crystal, symmetry, system, theory, result, lab value
H4TeY2, R-3m, -, HSEsol, calculated smallest direct gap 2.039 eV; hole mass (harmonic mean over directions) 0.140 m_e; shear modulus (Hill average) 61.47 GPa; Young's modulus (Hill average) 147.9 GPa; elastic constant C11 180.5 GPa; elastic constant C12 41.17 GPa, -
LiNbO3-type ZnGeO3, R3c, +1% uniaxial strain along [11-20], r²SCAN, calculated smallest direct gap 2.404 eV, -
Ag2BGaO4, I-4, -, PBEsol+D3, calculated smallest direct gap 0.715 eV, -
Br4Cl2HfTl2, C2/m, -, HSE, calculated smallest direct gap 4.288 eV, -
palmierite-type barium orthovanadate, -, "-1.5% (0001) biaxial strain, out-of-plane dimension fixed", BLYP, calculated smallest direct gap 3.748 eV, "unstrained Ba3V2O8 (R-3m): band gap = 3.8 eV (powder, diffuse reflectance)"
GeI6ScTl, P312, -, HSE, calculated smallest direct gap 3.135 eV, -
Li2TlAs, Fm-3m, on the lattice of Li2TlSb, r²SCANh, calculated smallest direct gap 0.469 eV, -
rock-salt strontium oxide, Fm-3m, under biaxial strain of +1.6% in the (001) plane, DD-r²SCANH, calculated smallest direct gap 6.190 eV, "unstrained SrO (NaCl type, Fm-3m): smallest direct gap = 5.79 eV (single crystal, 2 K, direct gap at X point)"
CdCN2, R-3m, -0.8% biaxial strain in the (11-20) plane, TM, calculated smallest direct gap 2.310 eV, -
In2AlN3, P-3m1, -, GGA-PBEsol, calculated smallest direct gap 1.175 eV, -
BrClCuLi4N, Imm2, -, GGA-PBEsol, calculated smallest direct gap 1.089 eV, -
RbIF6, R-3, on the lattice of CsIF6, DD-RSH-CAM, calculated smallest direct gap 8.123 eV, -
Al3As8GaIn4, P-4m2, cell parameters taken from In4GaAl3Sb8, M08-HX, calculated smallest direct gap 1.683 eV, -
LaHgAsO, P4/nmm, -, DD-RSH-CAM, calculated smallest direct gap 0.997 eV, -
ILi2O6Y, R-3, under an applied pressure of 8 GPa, HSE12+SOC, calculated smallest direct gap 6.038 eV, -
Ag2Br3Cl2Cs3, I4/mmm, [110] axis strained uniaxially by -1%, DD-r²SCANH+SOC, calculated smallest direct gap 5.652 eV, -
CdMg2Te4Zn, Pm, under biaxial strain of +1.2% in the (001) plane, HSE, calculated smallest direct gap 2.284 eV, -
ordered Mg0.75Zn0.25O, P4/nmm, under biaxial strain of -1.5% in the (001) plane, HSE, calculated smallest direct gap 5.437 eV, -
Ca2MoO5, C2, at 3 GPa, AK13, calculated smallest direct gap 3.520 eV, -
Pb2Ca2IBr7, Cm, -, HSE06+D3(BJ), calculated smallest direct gap 3.975 eV; hole mass (harmonic mean over directions) 0.664 m_e; shear modulus (Hill average) 8.77 GPa; Young's modulus (Hill average) 22.54 GPa; Poisson's ratio (Hill average) 0.285, -
Sc2S3 (scandium(III) sulfide), R-3c, under biaxial strain of +0.8% in the (11-20) plane, r²SCAN, calculated smallest direct gap 2.080 eV, "unstrained Sc2S3 (Fddd): band gap = 2.53 eV (powder, diffuse reflection spectroscopy)"
AlInO3, R3m, [11-20] axis strained uniaxially by +1.5%, MVS, calculated smallest direct gap 3.430 eV, -
zinc-blende boron nitride, -, -, DFT-LDA, calculated smallest direct gap 8.767 eV, "BN (hexagonal (h-BN), P63/mmc): smallest direct gap = 6.4 eV (film, 300 K, photocurrent spectroscopy)"
CaO6Sc2Zr, R3, under an applied pressure of 5 GPa, HSE03, calculated smallest direct gap 5.985 eV, -
anatase-type zirconia, -, under biaxial strain of +1.2% in the (110) plane, CAM-B3LYP, calculated smallest direct gap 8.994 eV, "unstrained ZrO2 (monoclinic, P21/c): smallest direct gap = 5.3 eV (electron energy loss spectroscopy)"
SiP, R3m, +1% uniaxial strain along [1-100], HSE06+D3(BJ), calculated smallest direct gap 2.641 eV, unstrained SiP (Cmc21): band gap = 1.71 eV
tetragonal cesium strontium chloride, -, -, HSE, calculated smallest direct gap 6.714 eV, -
NbO4Tl, P2/c, -, HSE, calculated smallest direct gap 3.697 eV, -
AgHgO4P, Pc, -, HSE, calculated smallest direct gap 2.872 eV, -
CGeSi2, I-42d, under biaxial strain of -1.5% in the (001) plane, HSE, calculated smallest direct gap 1.292 eV, -
LiNbIrIn, F-43m, -, revPBE0, calculated smallest direct gap 2.291 eV, -
YScO4, Cm, +2% biaxial strain in the (010) plane, r²SCAN, calculated smallest direct gap 3.972 eV, -